Calculated properties

Task: estimate the LDA result for BiSbN2F2 (C2/c).
Answer: volume 14.4 Å³ per atom

Q: What does r²SCAN give for rhombohedral MgZn4Te5 (R3m)?
A: The volume is 29.6 Å³ per atom.

Task: estimate the r²SCAN result for trigonal Si4C3Sn (P3m1).
Answer: volume 13.4 Å³ per atom

Q: What does PET-OMAD-S (machine-learned potential) give for TaMoN2 (P3m1)?
A: The volume is 12.2 Å³ per atom.

Task: estimate the SevenNet-0 (machine-learned potential) result for In2SnSiO7 (Cm).
Answer: volume 13.9 Å³ per atom

Task: estimate the MACE-MPA-0 (machine-learned potential) result for TaWCo6 (P4/mmm).
Answer: volume 11.9 Å³ per atom

Q: What does PET-OMat-S (machine-learned potential) give for In5P3As2 (I-4m2)?
A: The volume is 27.7 Å³ per atom.

Task: estimate the GGA-PBEsol result for Sn2Si3C2Ge3 (R3m).
Answer: volume 19.0 Å³ per atom

Q: What does SevenNet-0 (machine-learned potential) give for rhombohedral YAlN2 (R3m)?
A: The volume is 14.8 Å³ per atom.

Q: What does r²SCAN give for Ti3MoN2 (Imm2)?
A: The volume is 12.5 Å³ per atom.

Q: What does SevenNet-0 (machine-learned potential) give for Al6SbAs4P (Cm)?
A: The volume is 24.0 Å³ per atom.

Task: estimate the r²SCAN result for monoclinic PdPtHgTe3 (C2/m).
Answer: volume 25.3 Å³ per atom

Task: estimate the GGA-PBE result for orthorhombic lanthanum monosilicide (Cmcm).
Answer: volume 25.6 Å³ per atom
In the lab, LaSi (Pnma) shows a volume of 25.16 Å³/atom (diffraction).

Q: What does PET-OMat-S (machine-learned potential) give for tetragonal W2Mo (I4/mmm)?
A: The volume is 16.0 Å³ per atom.

Task: estimate the GGA-PBE result for ferroelectric lithium metatantalate.
Answer: volume 10.9 Å³ per atom
In experiments on it, the volume is 10.56 Å³/atom (diffraction).

Task: estimate the Stillinger-Weber (force field) result for rhombohedral CdHg3STe3 (R3m).
Answer: volume 31.4 Å³ per atom

Q: What does SevenNet-0 (machine-learned potential) give for AlMo (P2/m)?
A: The volume is 15.8 Å³ per atom.

Q: What does MACE-MPA-0+D3(BJ) (machine-learned potential) give for trigonal In6P3SbAs2 (P31m)?
A: The volume is 28.1 Å³ per atom.

Task: estimate the GGA-PBEsol result for LiAlO2 (P41212).
Answer: volume 10.6 Å³ per atom
In the lab, it shows a volume of 10.52 Å³/atom (diffraction).

Q: What does GGA-PBEsol give for monoclinic TiGeSi (C2/c)?
A: The volume is 14.6 Å³ per atom.

Q: What does CHGNet 0.3.0 (machine-learned potential) give for orthorhombic hafnium zirconate (Pmmn)?
A: The volume is 11.5 Å³ per atom.

Task: estimate the LDA result for L10 PdPt.
Answer: volume 14.4 Å³ per atom

Q: What does SCAN give for Sn2SiGeO8 (Immm)?
A: The volume is 10.3 Å³ per atom.

Q: What does LDA give for Pd3In (Pm-3m)?
A: The volume is 15.3 Å³ per atom.